hieratite (K2SiF6), (110) slab, 11.5 Å thick by PBEsol → theoretical lowest direct bandgap 6.958 eV [lab value: bulk K2SiF6 (Fm-3m): optical gap 9.6 eV (powder, 7.3 K, exciton peak in synchrotron VUV luminescence excitation spectrum)]
CuPdSn8 intermetallic in C222 by r2SCAN → density of states within about 0.4 eV of the Fermi energy 0.381 states/eV per atom, mixing energy relative to CuSn4 and PdSn4 in the Ccce structure -0.684 meV per atom
Ti2Al5 intermetallic in R-3m, neutral Al vacancy defect (VAl) (site 3 of 3), calculated in a cell of 28 atoms by PBEsol → mean outward displacement of first-shell atoms from the defect site -0.039 angstrom, greatest distance moved by any host atom 0.079 angstrom
Sc2Y3AlN6 in P2/m, neutral N vacancy (next to 4 Sc and 2 Y), 24-atom cell, from the pure elements by LDA (remark: doubtful: it includes the strain energy of another functional's geometry) → E_f 3.8 eV
HfZr2CN2 in Immm, neutral N vacancy defect (VN), 30-atom host supercell, chemical potentials taken from the elemental phases by PET-OMAD-S (machine-learned potential) → E_f 3.7 eV
wurtzite InN in P63mc, (10-10) surface, 6.1 Å film by PBE → valence band maximum below the vacuum level 5.2 eV
InAlAsSb in R3m, P substituting for As, 1 in 7 by PBE (remark: doubtful: it includes the strain energy of another functional's geometry) → substitution energy E_sub 0.0 eV
Sn, thin film exposing the (001) face, about 9 Å thick, with arsenic in place of the outermost tin by LDA → theoretical energy gap 0.0 eV
tin germanide (SnGe) in F-43m by GFN1-xTB (tight binding) → volume 28 Å³ per atom
Na2LiN3O6 in Imm2 by PBE+D3(BJ) → me* 4.46 m₀
bcc Nb(110) surface, 13.8 Å thick by PBE → E_vac − EF 4.6 eV [lab value: work function 4.63 eV ((110) face)]
W2Mo2S7Se in Pm, neutral S-on-Mo antisite defect (SMo) (next to 6 S), 24-atom host supercell, chemical potentials taken from the elemental phases by optB86b-vdW (remark: doubtful: it includes the strain energy of another functional's geometry) → E_f 5.9 eV
aluminum indium gallium arsenide (AlInGa2As4) in Pm by PBE → volume 25 Å³ per atom
FePtPdNi intermetallic in Pmmm, Ga dopant on a Fe site (GaFe), 12.5% Ga substitution by PBEsol → density of states within about 0.4 eV of the Fermi energy 0.910 states/eV per atom, electron spin polarization in an energy window around EF -46.07 %, total magnetic moment per cell 33.14 Bohr magnetons, maximum local spin moment 3.126 Bohr magnetons
W2GeSi3 in Amm2 by PBEsol → min. optical phonon freq. at Γ (imag. as negative) 136.9 cm⁻¹
yttrium holmium nitride (YHo3N4) in Pm-3m by HSEsol → maximum local spin moment 3.973 Bohr magnetons
Hf2SSeTe2 in P3m1, neutral S vacancy defect (VS), 24-atom host supercell, chemical potentials taken from the elemental phases by PET-MAD-S 1.6 (machine-learned potential) (remark: doubtful: it includes the strain energy of another functional's geometry) → E_f 4.6 eV
zirconium tin sulfide (ZrSn2S6) in C2/m by rev-vdW-DF2 → theoretical energy gap 0.4 eV
potassium tantalum niobium oxide (K2TaNbO6) in P4/mmm by HSE06 → theoretical widest DOS gap near the Fermi level EF 3.068 eV, theoretical E_LUMO − E_HOMO 3.068 eV [lab value: KTa0.5Nb0.5O3 (alloy): band gap 3.6 eV]
alpha-Ti in P63/mmc, (0001) surface, 4.6 Å film by RPBE → E_vac − EF 4.1 eV [lab value: work function 4.45 eV ((0001) face)]
SnGeSi4(010) surface in Imm2, film thickness: 6.0 Å, termination: H by PBEsol → valence band maximum below the vacuum level 4.6 eV
ZnSiSb2(11-20) surface in P3m1, 8.6 Å thick by PET-OMat-S (machine-learned potential) → surface formation energy 0.3 J/m^2
Y2CO(10-10) surface in R-3m, 5.0 Å thick by PBEsol → average nearest-neighbour interatomic distance 2.218 angstrom, slab thickness between the outermost nuclei 4.849 angstrom, shortest interatomic distance d_min 2.111 angstrom
In4As3N in Pm-3m by PBE → theoretical energy gap 0.0 eV
InGaSSe in P3m1, atomically thin sheet, 1L by PBE+D3(BJ) → CBM depth below vacuum 4.5 eV
potassium iron arsenide (KFe2As2) in I4/mmm, (101) slab, 7.2 Å thick by PBE → average nearest-neighbour interatomic distance 2.520 angstrom, slab thickness between the outermost nuclei 6.272 angstrom, shortest interatomic distance d_min 2.294 angstrom
α-Ga2O3 in R-3c, (0001) surface, 6.8 Å film by PBE+D3(BJ) → CBM depth below vacuum 4.2 eV [lab value: Ga2O3 (C2/m): electron affinity 4 eV]
Ba4HfZrSn2O12 in I4/mmm by PBE → me* 0.30 m₀
tantalum zinc sulfide (Ta2ZnS4) in P-3m1, atomically thin sheet, 2 layers thick by PBE+D3(BJ) → average nearest-neighbour interatomic distance 2.473 angstrom, thickness t measured between outermost atomic centres 21.34 angstrom, mean layer spacing 12.04 angstrom
hafnium molybdenum nitride (HfMoN2) in P3m1 by r2SCAN → density of states within about 0.4 eV of the Fermi energy 0.499 states/eV per atom
lanthanum aluminum germanide (LaAl2Ge2) in P-3m1 by rev-vdW-DF2 → density of states within about 0.4 eV of the Fermi energy 0.337 states/eV per atom
strontium palladium arsenide (SrPd2As2) in I4/mmm, (100) slab, 8.7 Å thick by PBEsol → theoretical energy gap 0.0 eV [lab value: bulk SrPd2As2 (ThCr2Si2 type, collapsed tetragonal, I4/mmm): band gap 0 eV (a metal, no gap)]